Computed values

stannite-type copper cadmium tin selenide
functional: GGA-PBEsol
volume: 24.1 Å³/atom
experimental value: volume = 24.26 Å³/atom (diffraction)

vacancy-ordered double perovskite rubidium hexachlorostannate(IV) (space group Fm-3m)
functional: PBEsol+D3
volume: 28.4 Å³/atom
experimental value: volume = 28.94 Å³/atom (diffraction)